MS-B86bl predicts that Sr2Au3AlGe4 in P-4m2 (+1.6% uniaxial strain along [001]) has a calculated band gap of 0.00 eV.
PET-OMat-S (machine-learned potential) gives tetragonal WAlCu in No. 107 a mean atomic volume of 14.2 Å3/atom.
MACE-MPA-0 (machine-learned potential) gives Sn3Si2 in R-3m (+1% biaxial strain in the (0001) plane) a mean atomic volume of 29.2 Å3/atom.
RPA@r²SCAN gives NbW4Mo in C2/m an E_f of -0.05 eV/atom.
HSE06+D3(BJ) gives C20H17N3O3 in P1 (at 1 GPa) (remark: doubtful: the cell isn't fully relaxed) a calculated band gap of 4.17 eV.
DFT-PBEsol predicts that hexagonal WSi2 in No. 180 has a mean atomic volume of 13.4 Å3/atom. In the lab, WSi2 (I4/mmm) shows a volume of 13.48 Å³/atom (diffraction).
DFT-r2SCAN gives monoclinic ZrIr3Ge4 in No. 6 an E_f of -0.41 eV/atom.
BEEF-vdW gives tetragonal V2FePt9 in No. 123 a magnetic moment of 0.56 μ_B/atom.
CHGNet 0.3.0 (machine-learned potential) predicts that orthorhombic NbPd2 in No. 71 has a mean atomic volume of 16.0 Å3/atom.
PBEsol+DMFT gives tetragonal V2Ag5 in No. 139 (lattice parameters set to Ti2Ag5 values) a long-time d-shell moment in the paramagnet (maximum over sites) of 0.781 Bohr magnetons, a largest instantaneous d-shell magnetic moment of 2.083 Bohr magnetons and a quasi-particle mass in units of the bare band mass of 1.623.
DFT-PBEsol gives cubic CrAu3 in No. 221 (+2% equibiaxial strain in (001)) a magnetic moment of 1.12 μ_B/atom.
r²SCAN+D3(BJ) predicts that rhombohedral NbS2 in No. 166 (under uniaxial strain of +4.5% in the [1-100] direction) has a calculated band gap of 0.00 eV. Measurements on unstrained NbS2 (phase not stated) find a band gap of 0 eV (a metal, no gap).
HISS predicts that orthorhombic V2IrRh in No. 65 has a D(E) averaged from about 0.2 eV below to about 0.2 eV above EF of 0.156 states/eV per atom.
PET-OMat-S (machine-learned potential) gives BaSrMn4O6 in C2/m (remark: doubtful: it relaxed to a cell whose proportions differ from the given one's by over 8%) a lowest optical phonon frequency at Γ (imaginary shown as negative) of 46.69 cm^-1.
MS1 predicts that tetragonal CeRuSbO in No. 129 has a D(E) averaged from about 0.2 eV below to about 0.2 eV above EF of 0.784 states/eV per atom, a degree of spin polarisation around EF of 60.08 % and a highest spin moment of any atom of 0.797 Bohr magnetons.
DFT-PBEsol predicts that monoclinic Cs2RbTaS2Se2 in No. 3 has an energy per atom referenced to the Fmm2 atomic arrangement of -2.229 meV per atom.